Crystal; Space group; Case; Theory; Remark; Result; observed
ordered Hf0.25Zr0.5Ti0.25O2; I-42m, No. 121; -3% biaxial strain in the (110) plane; MACE-MPA-0 (machine-learned potential); -; lowest q = 0 optical phonon frequency ν_opt (minus sign if imaginary) 43.67 cm⁻¹; -
ThGeO4; I4_1/a, No. 88; -1.5% biaxial strain in the (001) plane; r2SCAN meta-GGA; -; "hole effective mass (harmonic mean over directions) 1.585 mₑ; elastic strain energy 5.766 meV atom⁻¹; average in-plane stress (tensile positive) -4.870 GPa"; -
FePI; Pmn2_1, No. 31; +2% uniaxial strain along [010]; DFT (PBEsol); -; "elastic strain energy 1.842 meV atom⁻¹; σ_uniaxial (tensile > 0) 1.748 GPa"; -
ordered SbAsSe1.5Te1.5; Pm, No. 6; -2.4% uniaxial strain along [100]; PBE+D3(BJ); doubtful: the gap is so narrow that the bands may be crossed or inverted; calculated Eg (direct) 0.281 eV; -
ZrNbO4; P4/mmm, No. 123; -; DFT (PBEsol); doubtful: it includes the strain energy of another functional's geometry; formation energy -2.93 eV/atom; -
Y3In5N8; Cmm2, No. 35; +2.4% biaxial strain in the (001) plane, other dimensions held; HSE06@PBE; -; calculated bandgap energy 1.64 eV; -
TaMoCN; P3m1, No. 156; -; DFT (PBEsol); -; atomic volume 10.5 Å³/atom; -
TaSbO5; I4mm, No. 107; -; HSE06@PBE; -; calculated Eg (direct) 3.768 eV; -
BaSrPdO3; Imm2, No. 44; at 6 GPa; DFT (PBEsol); -; "unit-cell parameter a 3.598 angstrom; lattice constant b 3.969 angstrom; cell parameter along the c axis 12.82 angstrom; theoretical density 6.882 g/cm^3; mean nearest-neighbour distance 2.175 angstrom; minimum distance from Ba to its nearest neighbors 2.544 angstrom"; -
ordered ZnS0.25Se0.25Te0.5; Pm, No. 6; -; DFT (PBE); -; hole effective mass (harmonic mean over directions) 0.182 mₑ; -
PbGeP2; I-42d, No. 122; -; DFT (PBE); doubtful: the gap is so narrow that the bands may be crossed or inverted; calculated Eg (direct) 0.207 eV; -
LuYAl2O6; Imm2, No. 44; -; DFT (PBE); -; "unit-cell parameter a 5.222 angstrom; lattice constant b 7.473 angstrom; cell parameter along the c axis 5.222 angstrom; theoretical density 6.744 g/cm^3; mean nearest-neighbour distance 1.960 angstrom"; -
Mo3ReS5Se3; P3m1; +2.4% uniaxial strain along [11-20], other dimensions held; r2SCAN+D3(BJ); -; "mean nearest-neighbour distance 2.436 angstrom; minimum distance from Re to its nearest neighbors 2.367 angstrom; longest Re–neighbour distance in the first coordination sphere 2.529 angstrom"; -
Mg3SnO; Pm-3m, No. 221; -; SevenNet-l3i5 (machine-learned potential); -; formation energy -1.07 eV/atom; -
ordered In0.5Ga0.5Sb0.5As0.5; P3m1, No. 156; -; SevenNet-l3i5 (machine-learned potential); -; formation energy -0.14 eV/atom; -
ordered Ge0.5Si2.5N4; Pm, No. 6; -0.75% biaxial strain in the (001) plane; DFT (PBE); -; atomic volume 10.9 Å³/atom; -
AlBNP; P-6m2; +1% uniaxial strain along [11-20]; PBE+D3(BJ); -; atomic volume 14.1 Å³/atom; -
Hg3S2Se; P3m1, No. 156; -; Stillinger-Weber (force field); -; lowest q = 0 optical phonon frequency ν_opt (minus sign if imaginary) 42.10 cm⁻¹; -
Li2BiNbO6; R3, No. 146; -; DFT (PBEsol); doubtful; hole effective mass (harmonic mean over directions) 2.212 mₑ; -
CrBr2; P4_2/mnm, No. 136; -; PBE+D3(BJ); -; magnetic moment per atom 1.33 μ_B/atom; -
cubic perovskite BaSnO3; -; -; DFT (PBE); -; atomic volume 15.1 Å³/atom; volume 13.87 Å³/atom (diffraction)
Y2Zn17; R-3m; +1.2% uniaxial strain along [0001]; DFT (PBEsol); -; "density of states within about 0.4 eV of the Fermi energy 0.234 states/eV per atom; elastic strain energy 1.067 meV atom⁻¹; σ_uniaxial (tensile > 0) 1.980 GPa"; -
SiC3; Imm2, No. 44; +3% uniaxial strain along [100], other dimensions held; GLLB-SC; -; me* 0.44 mₑ; -
ordered Ta0.5Nb0.5S2; P-6m2, No. 187; +2.4% biaxial strain in the (0001) plane; rVV10; -; lowest q = 0 optical phonon frequency ν_opt (minus sign if imaginary) 29.56 cm⁻¹; -
Ru5Co; P-6m2, No. 187; -; optB88-vdW; -; "density of states within about 0.2 eV of the Fermi energy 0.919 states/eV per atom; spin polarization ratio near the Fermi energy -2.19 %; largest local spin magnetic moment μ_spin 1.084 Bohr magnetons"; -
La2TiScO6; P4/mmm; -; WC; -; density of states within about 0.2 eV of the Fermi energy 0.382 states/eV per atom; -
wurtzite AlAs; P63mc; -3% biaxial strain in the (0001) plane; PBE+D2; -; atomic volume 21.5 Å³/atom; unstrained AlAs (F-43m): volume 22.67 Å³/atom (diffraction)
ordered ZrSe1.5Te0.5; -; 2D sheet, on the lattice of W2Se3Te; DFT (PBE); -; calculated bandgap energy 0.00 eV; -
anatase HfO2; I41/amd; +1% biaxial strain in the (001) plane; r2SCAN meta-GGA; -; calculated bandgap energy 4.91 eV; unstrained HfO2 (phase not stated): band gap 5.65 eV (indirect)
CSi3; P3m1, No. 156; -2.4% uniaxial strain along [0001]; DFT (PBEsol); -; "density of states within about 0.2 eV of the Fermi energy 0.233 states/eV per atom; average band velocity magnitude at EF 5.195 10⁵ m/s; σ_uniaxial (tensile > 0) -5.658 GPa"; -
CsCl-type CsAu; Pm-3m; at 8 GPa; DFT (PBEsol); -; atomic volume 27.9 Å³/atom; CsAu (Pm-3m) at ambient pressure: volume 38.60 Å³/atom (293 K, diffraction)
CoCuAl3; I4mm, No. 107; -2% biaxial strain in the (001) plane; DFT (PBEsol); -; calculated bandgap energy 0.00 eV; -